First-principles data

| formula | symmetry | system | observed | functional | remark | maximum zone-center phonon frequency (no LO-TO splitting) [cm-1] |
|---|---|---|---|---|---|---|
| MgZnSeTe | Pmm2 | - | - | WC | without LO-TO splitting | 281 |
| Sn$_{2}$GeSeTe$_{2}$ | P3m1 | - | - | GGA-PBE | without LO-TO splitting | 155 |
| Ti$_{2}$GeO$_{6}$ | C222 | - | - | GGA-PBE | without LO-TO splitting | 968 |
| CoVSi$_{4}$ | R$\bar{3}$m | - | - | PET-OMat-S (machine-learned potential) | without LO-TO splitting | 400 |
| Co7Sn4 | P-6m2 | - | - | PET-OMat-S (machine-learned potential) | without LO-TO splitting | 262 |
| WGeSi | I4mm | +1.5% biaxial strain in the (001) plane, other dimensions held | - | SevenNet-l3i5 (machine-learned potential) | without LO-TO splitting | 390 |
| GeSi$_{2}$ | P3m1 | -3% uniaxial strain along [0001], other dimensions held | - | GFN1-xTB (tight binding) | without LO-TO splitting | 457 |
| RuIrCuNi | P4mm | - | - | SevenNet-l3i5 (machine-learned potential) | without LO-TO splitting | 314 |
| iridium monosilicide (IrSi) | P2$_{1}$3 | - | - | PET-MAD-S 1.6 (machine-learned potential) | without LO-TO splitting | 332 |
| Au$_{3}$Zn | Pm$\bar{3}$m | - | - | SevenNet-l3i5 (machine-learned potential) | without LO-TO splitting | 128 |
| CuPt-ordered InGaP2 | R3m | +0.75% biaxial strain in the (0001) plane | unstrained InGaP2 (alloy, F-43m): highest zone-centre phonon = 372 cm⁻¹ (infrared transmission) | MACE-MPA-0+D3(BJ) (machine-learned potential) | without LO-TO splitting | 352 |
| bromellite (beryllia) | - | -1.6% uniaxial strain along [0001] | unstrained BeO (bromellite, P63mc): highest zone-centre phonon = 1097 cm⁻¹ (Raman) | GGA-PBEsol | without LO-TO splitting | 877 |
| rock-salt HfN | Fm-3m | - | - | rev-vdW-DF2 | without LO-TO splitting | 502 |
| L12 LuAl$_{3}$ | - | +2% biaxial strain in the (001) plane, other dimensions held | - | GGA-PBEsol | without LO-TO splitting | 273 |
| CaCd$_{3}$Zn$_{2}$O$_{6}$ | P3m1 | - | - | MACE-MPA-0 (machine-learned potential) | without LO-TO splitting | 517 |
| AuNi$_{2}$Sn | Fm$\bar{3}$m | - | - | SevenNet-l3i5 (machine-learned potential) | without LO-TO splitting | 177 |
| cadmium silicon phosphide (CdSiP$_{2}$) | I$\bar{4}$2d | - | - | r2SCAN meta-GGA | without LO-TO splitting | 477 |
| ordered InP$_{0.5}$As$_{0.5}$ | P$\bar{4}$m2 | - | - | GFN1-xTB (tight binding) | without LO-TO splitting | 327 |
| palladium ditelluride (PdTe$_{2}$) | P$\bar{3}$m1 | +1% uniaxial strain along [1-100] | - | GGA-PBEsol | without LO-TO splitting | 184 |
| tin(II) sulfide (SnS) | P4/nmm | - | - | rev-vdW-DF2 | without LO-TO splitting | 196 |
| Sb$_{2}$STe$_{2}$ | - | 2D sheet, +2.25% biaxial strain in its plane | - | GGA-PBEsol | without LO-TO splitting | 213 |
| cubic perovskite KBiO3 | Pm-3m | - | - | MACE-MPA-0 (machine-learned potential) | without LO-TO splitting | 491 |
| WMoN2 | P-3m1 | - | - | GGA-PBE | without LO-TO splitting | 595 |
| Ta$_{4}$Cr$_{2}$N$_{3}$ | C2/m | - | - | MACE-MPA-0 (machine-learned potential) | without LO-TO splitting | 489 |
| BAlAs$_{2}$ | P$\bar{3}$m1 | - | - | r2SCAN meta-GGA | without LO-TO splitting | 275 |
| ordered Ga$_{0.5}$Sc$_{0.5}$N | P3m1 | on the lattice of GaAlN2 | - | MACE-MPA-0 (machine-learned potential) | without LO-TO splitting | 702 |
| HgPtF6 | R-3m | - | - | SevenNet-0 (machine-learned potential) | doubtful: it relaxed to a cell whose proportions differ from the given one's by over 8%; without LO-TO splitting | 581 |
| MoCo$_{2}$ | Fd$\bar{3}$m | - | - | EAM (force field) | without LO-TO splitting | 419 |
| BaSnN$_{3}$ | Pm$\bar{3}$m | - | - | GGA-PBE | without LO-TO splitting | 605 |
| HfPb | Pm$\bar{3}$m | - | - | GGA-PBEsol | without LO-TO splitting | 119 |
| YScInN3 | I4mm | +2% biaxial strain in the (100) plane | - | GGA-PBEsol | without LO-TO splitting | 554 |
| Zn$_{5}$Ga$_{3}$ | R$\bar{3}$m | - | - | PET-OMAD-S (machine-learned potential) | without LO-TO splitting | 217 |